DFT results

Q: What does r²SCAN give for BaIr4In2Sn4 (I-42m)?
A: The second-order elastic constant C11 is 215 GPa, the second-order elastic constant C12 is 51.4 GPa, the second-order elastic constant C13 is 83.3 GPa, the second-order elastic constant C33 is 241 GPa, the second-order elastic constant C44 is 81.0 GPa and the second-order elastic constant C66 is 51.5 GPa.

Q: What does r2SCAN+rVV10 give for the rubidium gallium arsenide Rb5GaAs2 (R-3m, #166)?
A: The average interband ε₂ between 800 and 2500 nm is 4.0.

Q: What does r²SCAN give for intermetallic SrAuIn (P-6m2, #187)?
A: The 400–700 nm absorption cross section per volume of a sphere in water in the small-particle limit is 40 μm²/μm³ and the 700–1350 nm absorption cross section per volume of a sphere in water in the small-particle limit is 6.3 μm²/μm³.

Task: estimate the r2SCAN + SOC result for IPRa2 (R-3m, #166).
Answer: r2SCAN+SOC band gap 1.40 eV

Q: What does r2SCAN+rVV10 shifted to the HSE06 gap give for Na4YNp3Se8 (R-3m)?
A: The calculated excess of the optical onset over the energy gap is 0.24 eV, the lowest photon energy with direct absorption coefficient α_dir ≥ 10 μm⁻¹ is 2.20 eV, the direct optical absorption coefficient α at λ = 589 nm is 8.1 per μm and the ideal solar cell efficiency for a 0.5 μm thick absorber with direct absorption only is 23.7 %.

Q: What does r2SCAN+rVV10 give for the rubidium sodium copper phosphide Rb3NaCu2P2 (Pm, #6)?
A: The electron effective mass along [010] is 0.23 m_e, the electron m* at 3° relative to [10−1] is 0.71 m_e and the [101]-direction electron mass is 1.1 m_e.

Task: estimate the r²SCAN result for the scandium zirconium phosphide Sc2ZrP3 (Pnma, #62).
Answer: spectral reflectance R(λ) at 450 nm 41 %, spectral reflectance R(λ) at 550 nm 37 %, spectral reflectance R(λ) at 633 nm 34 % and spectral reflectance R(λ) at 650 nm 34 %

Task: estimate the r2SCAN+rVV10 result for La2PdPtSb2 (P3m1).
Answer: second-order elastic constant C11 169 GPa, second-order elastic constant C12 106 GPa, second-order elastic constant C13 57.0 GPa, second-order elastic constant C33 101 GPa, second-order elastic constant C44 41.2 GPa and second-order elastic constant C14 0.6 GPa

Q: What does r²SCAN give for the lanthanum gadolinium nitride La5GdN6 (P1, #1)?
A: The calculated min. direct gap is 1.17 eV.

Q: What does r²SCAN give for the yttrium ruthenium phosphide YRu4P3 (P4/mmm, #123)?
A: The mean atoms-in-molecules (AIM) basin volume for Y is 14.1 Å³, the mean atoms-in-molecules (AIM) basin volume for Ru is 15.8 Å³ and the mean atoms-in-molecules (AIM) basin volume for P is 14.3 Å³.

Q: What does r2SCAN+rVV10 shifted to the HSE06 gap give for the rubidium lithium mercury selenide RbLiHgSe2 (I-4m2, #119)?
A: The ordinary index n_o at 589 nm (E ⊥ c) is 2.76 and the refractive index for 589 nm light polarised parallel to the c-axis is 2.70.

Q: What does r2SCAN+U+rVV10 give for the potassium copper magnesium chloride KCuMgCl5 (C2/c, #15)?
A: The mean atoms-in-molecules (AIM) charge on K is 0.87 e, the mean atoms-in-molecules (AIM) charge on Cu is 1.02 e, the mean atoms-in-molecules (AIM) charge on Mg is 1.74 e and the mean atoms-in-molecules (AIM) charge on Cl is -0.73 e.

Q: What does HSE06 give for Fe2GeO5 (Cmcm)?
A: The maximum magnitude of the atomic-sphere moment μ(Fe) is 3.94 Bohr magnetons.

Experimentally, C8H8Cl2N4Pd (P-1) has a volume of 11.57 Å³/atom (150 K, diffraction).
Q: What does r2SCAN+rVV10 give for C8H8Cl2N4Pd (P-1, #2)?
A: The volume is 11 Å³/atom.

Q: What does r²SCAN give for intermetallic Sc3Ni2RhSn3 (P-62m, #189)?
A: The DOS(E_F) (with SOC) is 0.35 per eV per atom.

Q: What does r2SCAN+rVV10 give for C6H6N9Na3O3 (P-62c)?
A: The occupation n_2p per C atom is 2.0, the band center ε_2p − E_VBM of occupied C states is -5.27 eV, the occupation n_2p per O atom is 5.1, the band center ε_2p − E_VBM of occupied O states is -3.99 eV, the occupation n_2p per N atom is 3.8 and the band center ε_2p − E_VBM of occupied N states is -3.24 eV.

Q: What does r²SCAN give for Mg4Rh2In5 (P2/m)?
A: The Mg–Rh nearest-neighbor distance is 2.65 angstrom, the Rh–In nearest-neighbor distance is 2.70 angstrom and the NN In–In separation is 3.03 angstrom.

Task: estimate the r2SCAN+rVV10 result for the rubidium lead bromide RbPbBr3 (Pnma, #62).
Answer: heat of formation -1.5 eV/atom

Task: estimate the r2SCAN+rVV10 result for the francium uranium sulfide Fr2U3S8 (C2/m, #12).
Answer: highest spin moment in any atom-centred sphere 1.55 Bohr magnetons

Task: estimate the r²SCAN result for intermetallic CaLaY (P4/nmm, #129).
Answer: heat of formation 0.0 eV/atom

Task: estimate the r²SCAN result for intermetallic PdCu3Au4 (P4/mmm, #123).
Answer: unscreened Drude plasma energy 7.28 eV, smallest principal Drude plasma energy ħω_p 7.20 eV, plasmonic figure of merit −ε′/ε″ at 633 nm 0.99, solar absorptance at zero transmittance 26 %, light transmittance τ_v of a 10 nm layer 36 % and width of the energy range where the principal components of Re ε differ in sign 0.00 eV

Q: What does r2SCAN+rVV10 give for C6H4N2O6 (P21/c, #14)?
A: The electron effective mass along [010] is 5.4 m_e and the effective electron mass at 12° to the c direction is 29 m_e.

Q: What does r2SCAN+rVV10 give for Na3Sc3PaSe8 (R-3m)?
A: The E_hull is 29 meV per atom, the atomisation energy per atom is 4.74 eV/atom, the calculated density is 4.78 g/cm^3 and the formation energy with SOC is -1.776 eV/atom.

Q: What does r²SCAN give for MoPd4Pt5 (P4/mmm)?
A: The volume is 15 Å³/atom.

As measured, NaAlMo2O8 (C2/c) has an optical gap of 4.5 eV (monoclinic, ceramic, diffuse reflectance).
Task: estimate the HSE06 result for the sodium aluminum molybdenum oxide NaAlMo2O8 (C2/c, #15).
Answer: calculated E_g 5.3 eV

Task: estimate the r²SCAN result for Ag3IrF7 (Cm).
Answer: E_hull 17 meV per atom, atomisation energy per atom 3.40 eV/atom, calculated density 6.76 g/cm^3 and formation energy with SOC -1.427 eV/atom

Task: estimate the r²SCAN result for the cerium americium oxide Ce5Am2O13 (R3m, #160).
Answer: Am–O nearest-neighbor distance 2.21 angstrom and Ce–O nearest-neighbor distance 2.30 angstrom

Q: What does r²SCAN give for intermetallic YIr2In7 (I4/mmm, #139)?
A: The interband part of Im ε(ω) at a photon energy of 0.5 eV is 70, the interband part of Im ε(ω) at a photon energy of 0.75 eV is 34, the interband part of Im ε(ω) at a photon energy of 1 eV is 21, the interband part of Im ε(ω) at a photon energy of 1.25 eV is 19, the interband part of Im ε(ω) at a photon energy of 1.5 eV is 18 and the interband part of Im ε(ω) at a photon energy of 2 eV is 20.

Task: estimate the r²SCAN result for the barium indium germanide Ba5InGe2 (I4/mcm, #140).
Answer: log-log slope of magnetic moment versus volume 0.88 and B 22.7 GPa

Q: What does r2SCAN+U give for CuFe3Mn2O24P6 (P1, #1)?
A: The Pugh ratio (K/G) is 2.40, the longitudinal wave speed c_L is 7.00 km/s, the speed of sound (transverse waves) is 3.62 km/s, the average sound velocity is 4.05 km/s, the Debye temperature (Θ_D) is 530 K and the minimum lattice contribution to the thermal conductivity is 1.5 W m-1 K-1.

Q: What does r²SCAN give for intermetallic Y2Ir2Ga3 (C2/m, #12)?
A: The second-order elastic constant C44 is 82.7 GPa, the second-order elastic constant C55 is 63.9 GPa, the second-order elastic constant C66 is 35.3 GPa, the second-order elastic constant C15 is 8.2 GPa, the second-order elastic constant C25 is -6.2 GPa and the second-order elastic constant C35 is 31.8 GPa.

Task: estimate the r²SCAN result for intermetallic Rh2Pd3Pt3 (Pmmm, #47).
Answer: DOS(E_F) (with SOC) 1.35 per eV per atom